First-principles data

Q: What does GGA-PBEsol give for La3Pb [Pm-3m]?
A: The V/N is 30.9 Å^3/atom.

Q: What does GGA-PBEsol give for tetragonal Pb$_2$ZrTiO$_6$ [I4/m] (+3% biaxial strain in the (001) plane, other dimensions held)?
A: The calculated smallest valence-to-conduction band gap at the same k-point is 2.233 eV.

Task: estimate the MACE-MPA-0 (machine-learned potential) result for PdFe [R-3m].
Answer: Hill-averaged shear modulus G$_H$ 64.13 GPa, Hill Young's modulus E$_H$ 170.1 GPa, elastic constant C$_{11}$ 271.1 GPa, elastic constant C$_{12}$ 120.7 GPa, elastic constant C$_{13}$ 91.54 GPa and elastic constant C$_{33}$ 323.4 GPa

Task: estimate the GGA-PBEsol result for trigonal CaMg$_2$Sb$_2$ [P-3m1].
Answer: V/N 27.8 Å^3/atom
Experimentally, CaMg2Sb2 (P-3m1) has a volume of 28.51 Å³/atom (diffraction).

Task: estimate the PET-OMat-S (machine-learned potential) result for monoclinic Ti$_2$CrN$_3$ [C2/m].
Answer: V/N 9.3 Å^3/atom

Q: What does TPSS give for trigonal SrMg$_2$Bi$_2$ [P-3m1]?
A: The CBM effective mass is 0.04 m₀.

Q: What does AM05 give for hexagonal TaVCo$_6$ [P-6m2] (at 4 GPa)?
A: The DOS within ~0.2 eV of E$_F$ is 0.935 states/eV per atom.

Task: estimate the GW (G₀W₀@PBE) result for tetragonal SrNb$_2$O$_6$ [P4/mmm].
Answer: calculated band-gap energy 2.68 eV
Experimentally, SrNb2O6 (P21/c) has a band gap of 4.18 eV (powder, UV-vis diffuse reflectance absorption edge).

Q: What does GGA-PBEsol give for PtNi4CuAl6 [Pm] (+1% uniaxial strain along [010])?
A: The V/N is 12.4 Å^3/atom.

Q: What does GGA-PBE give for tetragonal ZnN$_2$ [I4/mmm]?
A: The calculated band-gap energy is 0.00 eV.

Task: estimate the GGA-PBEsol result for Mn2Fe2Co10NiPd [I4/mmm] (-2% biaxial strain in the (001) plane).
Answer: net spin moment 1.27 Bohr magnetons per atom

Q: What does revPBE give for rhombohedral BePdF$_6$ [R-3] (remark: doubtful)?
A: The CBM effective mass is 3.54 m₀.

Q: What does rigid-ion Morse (force field) give for Sc2ZnSnO6 [P-6m2] (remark: without LO-TO splitting)?
A: The highest phonon wavenumber at q = 0 (without LO–TO splitting) is 752 cm^-1.

Q: What does r2SCAN+rVV10 give for Ba2ZrPbO6 [Fm-3m] (+1.5% biaxial strain in the (111) plane, other dimensions held)?
A: The calculated smallest valence-to-conduction band gap at the same k-point is 2.380 eV.

Task: estimate the GGA-PBEsol result for tetragonal La$_3$FeAl$_2$O$_9$ [P4/mmm] (+2% biaxial strain in the (110) plane).
Answer: V/N 11.1 Å^3/atom

Q: What does GGA-PBE give for tetragonal Hf$_2$Pd [I4/mmm]?
A: The mass density is 13.15 g/cm^3, the average nearest-neighbour interatomic distance is 2.889 Å, the lattice parameter a is 3.286 Å, the cell length c is 10.84 Å and the average nearest-neighbor distance at the 14-coordinate Hf site is 3.148 Å.
Experimentally, it has a = 3.251, c = 11.061 Å (X-ray powder diffraction).